DFT results

crystal  symmetry  case  method  volume per atom [Å³/atom]  lab value
MgCdZnO3  P3m1  +1.5% uniaxial strain along [0001]  DFT (PBE)  14  -
half-Heusler ZrCoBi  -  [110] axis strained uniaxially by -1.5%  PET-OMAD-S (machine-learned potential)  19  -
CaTi2O4  Cmcm  +1.6% uniaxial strain along [010]  DFT (PBE)  11  unstrained CaTi2O4 (Cmcm): volume 10.87 Å³/atom (diffraction)
rock-salt ScAs  Fm-3m  -  SevenNet-0 (machine-learned potential)  21  volume 20.39 Å³/atom (diffraction)